crystal, symmetry, case, functional, V/N [A^3/atom], expt.
CaSrGe2O6, P4/mmm, -, PBE+D3(BJ), 11.1, -
Fe2AgCo, Cmmm, -, PBEsol, 12.6, -
SiC, P3m1, -, PBEsol, 10.4, SiC (R3m): volume 10.33 Å³/atom (diffraction)
ReSeTe, P6_3mc, -, PBE+D3(BJ), 21.2, -
IrPt, R-3m, -, MACE-MPA-0 (machine-learned potential), 14.9, -
HfZrO4, Pmmn, -0.8% uniaxial strain along [001], PBE, 11.3, -
Li2ZrF6, P-31m, "biaxial ε∥ = +1%, (0001) plane", CHGNet 0.3.0 (machine-learned potential), 11.8, unstrained Li2ZrF6 (P-31m): volume 11.09 Å³/atom (diffraction)
AlCu, Pm-3m, under 2 GPa, PBE, 13.2, AlCu (C2/m) at ambient pressure: volume 14.03 Å³/atom (diffraction)
HfZr2TiSi4, Pm, uniaxial strain ε = -1% along [001], PBE, 16.8, -
WMo3Se8, P-6m2, -, LDA, 19.4, -
Hf4Sn2SiGeO16, P-4m2, +1.6% uniaxial strain along [110], SevenNet-l3i5 (machine-learned potential), 12.4, -
HfZrTi2O8, I-4m2, -, PBEsol, 12.1, -
CuGaOSe, P3m1, -, PBE+U, 17.0, -
beta-GaSe, P6_3/mmc, "biaxial ε∥ = -1%, (0001) plane", LDA, 23.3, unstrained GaSe (P63/mmc): volume 24.13 Å³/atom (diffraction)
cubic CsSnBr3, Pm-3m, -, PBEsol, 38.7, -
B2PN, P-4m2, "biaxial ε∥ = -1.6%, (001) plane", GFN1-xTB (tight binding), 8.7, -
Al6PAs3Sb2, P3m1, -0.8% biaxial strain in the (10-10) plane, SevenNet-l3i5 (machine-learned potential), 24.9, -
β-HgS, -, -, rVV10, 27.4, volume 25.05 Å³/atom (diffraction)
KSr2AsF2, P-6m2, under 2 GPa, PBEsol, 23.2, -
NaScF4, P-6, "biaxial ε∥ = +2%, (11-20) plane", PET-OMat-S (machine-learned potential), 11.2, "unstrained NaScF4 (P31): volume 12.50 Å³/atom (293 K, diffraction)"
B-Nb2O5, C2/c, uniaxial strain ε = +2% along [010], PBE, 12.6, unstrained Nb2O5 (C2/c): volume 11.91 Å³/atom (diffraction)
Ag3PS4, Pmn2_1, "biaxial ε∥ = +2.4%, (001) plane", PBEsol, 20.8, unstrained Ag3PS4 (Pmn21): volume 21.32 Å³/atom (diffraction)
ZnCdO2, P4/mmm, under 6 GPa, PBEsol, 11.2, -
IrNi5Cu2Al8, Cmmm, -, r²SCAN, 12.3, -